{"formula": "ScAl4GaN6", "sg": "P3m1, No. 156", "xc": "LDA", "calculated lowest direct band-gap energy E_dir [eV]": 2.970}
{"formula": "InS", "sg": "P-6m2", "xc": "HSE06@PBE", "calculated lowest direct band-gap energy E_dir [eV]": 1.456, "observed": "InS (Pnnm): smallest direct gap 2.44 eV (single crystal, 300 K, optical measurements)"}
{"formula": "3R-WS2", "case": "(10-10) biaxial strain, ε = -2%", "xc": "LDA", "calculated lowest direct band-gap energy E_dir [eV]": 1.967, "observed": "unstrained WS2 (3R, R3m): smallest direct gap 2.06 eV (77 K, A exciton transition energy, exciton binding not added)"}
{"formula": "ordered AlSe0.5S0.5", "sg": "P-6m2, No. 187", "case": "under biaxial strain of +1.6% in the (0001) plane, other dimensions fixed", "xc": "PBEsol0", "calculated lowest direct band-gap energy E_dir [eV]": 3.629}
{"formula": "ordered Mg0.5Zn0.5S0.5Se0.5", "sg": "P3m1, No. 156", "xc": "HSE06@PBE", "calculated lowest direct band-gap energy E_dir [eV]": 2.931}
{"formula": "Sn5Zn2O7", "sg": "C2/m, No. 12", "xc": "HSEsol", "calculated lowest direct band-gap energy E_dir [eV]": 0.941}
{"formula": "TlGaSSe", "case": "two-dimensional (2D) nanosheet", "xc": "r2SCAN", "calculated lowest direct band-gap energy E_dir [eV]": 0.745}
{"formula": "Cd2SiMoO7", "sg": "Cm, No. 8", "xc": "PBE", "calculated lowest direct band-gap energy E_dir [eV]": 2.451}
{"formula": "LaTaO4", "sg": "P2/c, No. 13", "case": "uniaxially strained by +1% along [001]", "xc": "PBE0", "calculated lowest direct band-gap energy E_dir [eV]": 6.573}
{"formula": "ZnSiN2", "sg": "R3m, No. 160", "case": "at the lattice parameters of ZnGeN2", "xc": "PBE+D3", "calculated lowest direct band-gap energy E_dir [eV]": 0.256}
{"formula": "SrS2", "sg": "I4/mmm, No. 139", "xc": "PBEsol+D3(BJ)", "calculated lowest direct band-gap energy E_dir [eV]": 1.665}
{"formula": "ordered PbZr0.5Ti0.5O3", "sg": "Pmm2, No. 25", "case": "(010) biaxial strain, ε = +2%", "xc": "PBE", "calculated lowest direct band-gap energy E_dir [eV]": 2.393}
{"formula": "Al3BN4", "sg": "Pm, No. 6", "xc": "revPBE", "calculated lowest direct band-gap energy E_dir [eV]": 4.227}
{"formula": "Cs2CdS2O6", "sg": "R-3m, No. 166", "case": "P = 3 GPa", "xc": "HSE06@PBE", "calculated lowest direct band-gap energy E_dir [eV]": 5.364}
{"formula": "BiOI", "case": "sheet, +3% uniaxial strain along a shortest lattice vector, other dimensions held", "xc": "LAK", "calculated lowest direct band-gap energy E_dir [eV]": 2.377}
{"formula": "ordered Hf0.5Zr0.5SiO4", "sg": "I-4m2, No. 119", "xc": "PBE0", "calculated lowest direct band-gap energy E_dir [eV]": 7.809}
{"formula": "HfZrO4", "sg": "P-4m2", "case": "+4.5% shear strain between [001] and [110]", "xc": "HSE06@PBE", "calculated lowest direct band-gap energy E_dir [eV]": 6.431}
{"formula": "Li7TaO6", "sg": "R3, No. 146", "case": "uniaxially strained by +4.5% along [0001]", "xc": "HSE06@PBE", "calculated lowest direct band-gap energy E_dir [eV]": 6.687}
{"formula": "ordered In0.5Al0.5P0.5Sb0.5", "sg": "Pmm2, No. 25", "case": "uniaxially strained by +2.25% along [100]", "xc": "PBE+D3", "calculated lowest direct band-gap energy E_dir [eV]": 0.457}
{"formula": "cinnabar-type HgSe", "case": "(0001) biaxial strain, ε = +0.75%", "xc": "PBE", "calculated lowest direct band-gap energy E_dir [eV]": 0.732, "observed": "unstrained HgSe (F-43m): band gap 0.0 eV (zero-gap material)"}
{"formula": "ordered Al0.25In0.25Ga0.5As", "sg": "P-4m2, No. 115", "xc": "HSE06@PBE", "calculated lowest direct band-gap energy E_dir [eV]": 1.088}
{"formula": "Cs4SnS4", "sg": "P-43m, No. 215", "xc": "PBEsol", "calculated lowest direct band-gap energy E_dir [eV]": 2.324}
{"formula": "In2PI", "sg": "R3m, No. 160", "xc": "PBE0@PBE", "calculated lowest direct band-gap energy E_dir [eV]": 2.111}
{"formula": "KTaO3", "sg": "Pm-3m, No. 221", "case": "(001) biaxial strain, ε = -1%", "xc": "PBE0", "calculated lowest direct band-gap energy E_dir [eV]": 4.856, "observed": "unstrained KTaO3 (Pm-3m): smallest direct gap 4.15 eV (295 K, spectroscopic ellipsometry)"}
{"formula": "YGa2AlN4", "sg": "R3m, No. 160", "xc": "r2SCAN", "calculated lowest direct band-gap energy E_dir [eV]": 1.807}
{"formula": "MgSnO2", "sg": "P4mm, No. 99", "xc": "PW91", "calculated lowest direct band-gap energy E_dir [eV]": 1.957}
{"formula": "cubic perovskite BaZrO3", "case": "at the lattice parameters of PbZrO3", "xc": "PBEsol", "calculated lowest direct band-gap energy E_dir [eV]": 3.371, "observed": "unstrained BaZrO3 (cubic perovskite, Pm-3m): smallest direct gap 4.89 eV (UV-visible transmittance)"}
{"formula": "Mn2BiCl", "sg": "P-6m2, No. 187", "xc": "HSE06", "remark": "doubtful: the gap is so narrow that the bands may be crossed or inverted", "calculated lowest direct band-gap energy E_dir [eV]": 0.193}
{"formula": "diamond cubic Si", "sg": "Fd-3m, No. 227", "xc": "GW (G0W0 from LDA)", "calculated lowest direct band-gap energy E_dir [eV]": 3.182, "observed": "smallest direct gap 3.37 eV (0 K, at Gamma point)"}
{"formula": "ordered W0.5Mo0.5SSe", "sg": "P3m1, No. 156", "case": "under +3.6% shear between [11-20] and [0001]", "xc": "PBE+D3(BJ)", "calculated lowest direct band-gap energy E_dir [eV]": 0.986, "observed": "W0.5Mo0.5SSe (alloy, P63/mmc): optical gap 1.74 eV (nanostructure, UV-Vis absorbance)"}
{"formula": "In2AlN3", "sg": "P-3m1, No. 164", "case": "P = 8 GPa", "xc": "GW (G0W0 from PBE)", "calculated lowest direct band-gap energy E_dir [eV]": 1.916}
{"formula": "Pb2ZrSnO6", "sg": "I4mm, No. 107", "xc": "TPSS", "calculated lowest direct band-gap energy E_dir [eV]": 2.698}